DFT results

Q: What does PBE+D3(BJ) give for an atomically thin sheet of 3R-tungsten disulfide (#160) (2 layers) (remark: doubtful)?
A: The ionisation energy is 5.2 eV.
Experiment gives WS2 (R3m) an ionisation energy of 5.74 eV (film, 1 layer).

Task: estimate the DFT (PBE) result for a (11-20)-oriented rhombohedral GaAlO3 surface (#161) (9.9 Å film).
Answer: E_surf 1.6 J m-2

Task: estimate the PET-OMat-S (machine-learned potential) result for orthorhombic WGeSi (#63).
Answer: Hill shear modulus 137.0 GPa, Hill-averaged Young's modulus 330.8 GPa, Hill-averaged Poisson ratio 0.207, longitudinal sound velocity v_l (polycrystalline) 5.850 km/s, shear sound speed (polycrystalline) 3.554 km/s and Debye temperature from elastic constants 479.2 K

Q: What does PET-OMat-S (machine-learned potential) give for a neutral vacant Si site in willemite-II silicon nitride (#220) (28-atom cell, Si-rich)?
A: The E_form is 10.1 eV.

Task: estimate the hybrid DFT (HSE06) result for Co substituting for Fe in FeAs2 (Pnnm) (1 in 8) (remark: doubtful: the run may have ended in a false, metastable or unconverged electronic or spin state).
Answer: calculated electronic gap between occupied and empty levels 0.000 eV, net magnetic moment of the simulation cell (spin only) 1 μ_B and maximum site-projected spin moment 1.029 μ_B

Q: What does PET-OMat-S+D3(BJ) (machine-learned potential) give for YInScAlN4 (P2/m)?
A: The Debye temperature from elastic constants is 626.0 K.

Task: estimate the DFT (PBE) result for Si substituting for Ga in InGa2As2Sb (Imm2) (under -1% of biaxial strain in the (001) plane (on the ordered crystal's own axes), 25% Si).
Answer: calculated electronic gap between occupied and empty levels 0.000 eV

Q: What does MACE-MPA-0 (machine-learned potential) give for rhombohedral Ta3C2N (#155)?
A: The cell volume per atom is 11 Å^3/atom.

Q: What does PET-OMat-S (machine-learned potential) give for Re-site Nb (12-fold site) in orthorhombic Re3N (#38) (under +3% of biaxial strain in the (11-20) plane, 1 in 24)?
A: The energy of substitution is 0.4 eV.

Q: What does HSE06@PBE give for an atomically thin sheet of rhombohedral Bi2SSe2 (#166) (2 layers)?
A: The ionisation energy is 5.8 eV.

Q: What does PBE+D3(BJ) give for an atomically thin sheet of tetragonal ordered NiSe0.5Te0.5 (#99) (2 layers)?
A: The cleavage energy E_cl is 0.9 J m-2.

Task: estimate the SevenNet-l3i5 (machine-learned potential) result for a (1 0 0)-oriented orthorhombic titanium orthosilicate surface (#65) (12.6 Å film).
Answer: E_surf 0.6 J m-2

Q: What does SevenNet-l3i5 (machine-learned potential) give for orthorhombic SnSi2C3 (#36)?
A: The Hill shear modulus is 110.2 GPa, the Hill-averaged Young's modulus is 273.4 GPa, the frequency of the highest optical mode at Γ in the computed cell is 756.1 cm^-1 and the E_mix (ref. SiC and SnC, both P63mc) is 73.46 meV per atom.

Q: What does revPBE+D3(BJ) give for Al2AsP (P-4m2)?
A: The cell volume per atom is 21 Å^3/atom.

Task: estimate the DFT (PBEsol) result for a (10-11)-oriented trigonal tellurium surface (5.3 Å film).
Answer: calculated energy gap 0.0 eV
When bulk Te (P3121) is measured, the band gap is 0.33 eV.

Task: estimate the DFT (PBEsol) result for an atomically thin sheet of Bi2BrI3Cl2.
Answer: E_form -0.8 eV per atom

Q: What does DFT-LDA give for Si2SnGe (P-4m2)?
A: The Hill shear modulus is 47.40 GPa, the Hill-averaged Young's modulus is 116.6 GPa, the Hill-averaged Poisson ratio is 0.230, the longitudinal sound velocity v_l (polycrystalline) is 5.593 km/s, the shear sound speed (polycrystalline) is 3.311 km/s and the Debye temperature from elastic constants is 379.8 K.

Task: estimate the DFT (PBEsol) result for a (0 1 0)-oriented orthorhombic FeCoB2 surface (#26) (11.7 Å film).
Answer: net spin moment 0.3 μ_B/atom

Q: What does HSE06@PBE give for a (100) film of ZrO2 (about 7 Å thick, with Se for the outermost O) (remark: doubtful: the step to a band edge, which was taken from another method's bands, may not hold here)?
A: The electron affinity χ is 4.6 eV.

Q: What does DFT (r2SCAN) give for the (11-20) surface of VMoN2 (P-6m2) (4.2 Å film) (remark: doubtful: it includes the strain energy of another functional's geometry)?
A: The E_surf is 2.7 J m-2.

Q: What does DFT (r2SCAN) give for a neutral vacant Lu site in monoclinic lutetium niobate (#13) (24-atom cell)?
A: The net magnetic moment of the simulation cell (spin only) is 3 μ_B and the maximum site-projected spin moment is 0.451 μ_B.

Q: What does DFT (r2SCAN) give for tetragonal Sr2TiMnO6 (#123) (remark: not the ground state)?
A: The maximum site-projected spin moment is 2.538 μ_B.

Q: What does DFT (r2SCAN) give for an atomically thin sheet of hexagonal boron nitride (#187) (2 layers) (remark: doubtful)?
A: The electron affinity χ is 1.0 eV.
When BN (cubic, F-43m) is measured, the electron affinity is -0.3 eV.

Q: What does optB88-vdW give for a (0 0 1)-oriented eta-AuSn4 surface (#68) (9.8 Å film)?
A: The near-Fermi-level density of states (DOS, window half-width ≈ 0.2 eV) is 0.422 states/eV per atom.

Task: estimate the DFT (PBEsol) result for orthorhombic TiSnGe4Si2O16 (#25).
Answer: E_form -2.1 eV per atom

Task: estimate the rev-vdW-DF2 result for a neutral vacant S site in trigonal ordered MoS0.5Te1.5 (#156) (24-atom cell).
Answer: mean outward displacement of first-shell atoms from the defect site 0.017 angstrom and max. displacement of host atoms 0.115 angstrom

Q: What does rev-vdW-DF2 give for the (110) surface of Sc2AlN3 (I4/mmm) (8.8 Å film) (remark: doubtful: it includes the strain energy of another functional's geometry)?
A: The E_surf is 1.3 J m-2.

Task: estimate the DFT (PBE) result for monoclinic ordered Ge1.5Si1.5N4 (#9).
Answer: length of lattice vector a 8.085 angstrom, lattice constant b 13.94 angstrom, lattice constant c 5.818 angstrom and β (conventional cell) 90.11 deg

Task: estimate the WC result for a neutral Se vacancy (site 2 of 3) in a sheet of Sb2Se3 (30-atom cell).
Answer: ionisation energy 5.0 eV

Task: estimate the DFT (r2SCAN) result for orthorhombic MgSnGe4O6 (#25) (remark: doubtful: it includes the strain energy of another functional's geometry).
Answer: E_mix (ref. MgSn5O6 and MgGe5O6, both Pmm2) -0.336 meV per atom

Task: estimate the DFT (PBE) result for a (10-10)-oriented trigonal HfTi2N3 surface (#164) (5.4 Å film).
Answer: E_surf 2.6 J m-2

Q: What does TPSS give for PbZrSn2O8 (Cmm2) (remark: doubtful: it includes the strain energy of another functional's geometry)?
A: The E_form is -2.0 eV per atom.